Calculated properties

| Formula | Symmetry | System | Theory | Remark | Result | observed |
|---|---|---|---|---|---|---|
| beta-calcium orthosilicate | - | (100) surface plane | r2SCAN | - | ionization potential 6.1 eV | - |
| As4 Cd1 Ge1 In2 | I-42m | - | r2SCAN+rVV10 | - | magnetic moment 0.0 μB per atom | - |
| tristrontium magnesium disilicate (Sr3MgSi2O8) | C2/c | - | HSE06 | - | heat of formation -3.1 eV per atom | Sr3MgSi2O8 (P21/c): formation enthalpy = -1058.9 kcal/mol (298 K) |
| Ca24Co5InO36 | P-3 | - | r2SCAN+U | - | volume per atom 12 Å³ per atom | - |
| ZnO | F-43m | - | r2SCAN | - | high-frequency dielectric constant ε_∞ (r2SCAN) 4.53 | ZnO (wurtzite, P63mc): electronic permittivity = 3.72 (low temperature) |
| xenotime yttrium(III) phosphate | - | - | HSE06 | - | magnetic moment 0.0 μB per atom | - |
| BaNiAs2 | Cmcm | - | r2SCAN | - | heat of formation -0.8 eV per atom | - |
| La2 O2 Sb1 | I4/mmm | (102) surface plane | r2SCAN | - | specific surface energy 0.7 J m-2 | - |
| Co1 Si1 Sr1 | P4/nmm | - | r2SCAN+rVV10 | - | shear modulus 31 GPa; Young's modulus E 76 GPa | - |
| Cd1 Hg2 S2 Se1 | Cmc21 | - | r2SCAN | - | density 6.75 g/cm³; E_compound − E_competing phases 33 meV per atom; cohesive energy per atom 2.14 eV per atom | - |
| Ti2P5O16 | P2/c | - | r2SCAN | - | bulk modulus B_0 37 GPa | - |
| As1 Ni1 S3 | C2/m | - | r2SCAN+rVV10 | - | exfoliation energy (E_exf) 19.5 meV/Å^2; exfoliation energy without dispersion correction 4.15 meV/Å^2 | - |
| Ni1 Sc4 Zn1 | F-43m | - | r2SCAN | - | heat of formation -0.3 eV per atom | - |
| CaPdSi | P21/c | - | r2SCAN | - | shear modulus 35 GPa; Young's modulus E 90 GPa | - |
| Gd8 Ir1 Lu7 O24 | P-1 | - | r2SCAN | - | bulk modulus B_0 165 GPa | - |
| Ag1 Cd2 Ga1 S4 | Pmn21 | - | r2SCAN+rVV10 | - | volume per atom 23 Å³ per atom | volume = 23.30 Å³/atom (293 K, diffraction) |
| 6H-BaTcO3 | P63/mmc | - | r2SCAN | - | calculated direct band gap 1.65 eV | - |
| Be15 Ga1 P32 Sn16 | P-4 | - | r2SCAN | - | volume per atom 20 Å³ per atom | - |
| magnesium scandium selenide spinel | - | - | DD-r2SCANH with spin-orbit coupling | - | DD-r²SCANH E_g(min. direct) − E_g(fundamental) 0.00 eV | - |
| N4 Sc1 Zr3 | Pm-3m | (100) surface plane | the study of adsorption in HSE06+D4 (starting from r2SCAN's structures) | on one of two sides that nearly tie | CO adsorption energy (HSE06+D4) -1.10 eV | - |
| Ag2 Ba1 S4 Sn1 | I222 | - | r2SCAN | - | shear modulus 16 GPa; Young's modulus E 43 GPa | - |
| In7AlSb8 | F-43m | interstitial Cd | r2SCAN+rVV10, against HSE06's band edges | - | energy separation between the deepest defect level and the nearest band edge 0.07 eV | - |
| La2Pt4B | P21/m | (10-1) surface | PBEsol | - | electron work function 2.5 eV | - |
| Al1 B1 Li2 O4 | I-4 | (100) surface plane | r2SCAN | - | ionization potential 5.6 eV | - |